First-principles data

PBEsol predicts that TiAl3-type VPt$_{3}$ (remark: in its own antiferromagnetic order) has a net magnetic moment of 0.00 μB per atom. As measured, it has a saturation moment per atom of 0.025 μB (4.2 K, high-field magnetization to 150 kOe). rev-vdW-DF2 gives LuNi$_{2}$B$_{2}$C [I4/mmm, No. 139] a net magnetic moment of 0.00 μB per atom. vdW-DF2 predicts that MnSO4 [Cmcm] (remark: in its own antiferromagnetic order) has a net magnetic moment of 0.00 μB per atom. r2SCAN0 gives dwornikite (NiSO$_{4}$·H$_{2}$O) (remark: in its own antiferromagnetic order) a net magnetic moment of 0.00 μB per atom.